Experimentally, TeO3 (R-3c) has a volume of 11.35 Å³/atom (diffraction). With r2SCAN+U, we obtain for TeO3 [R-3] (no spin) a volume of 14.6 Å³/atom.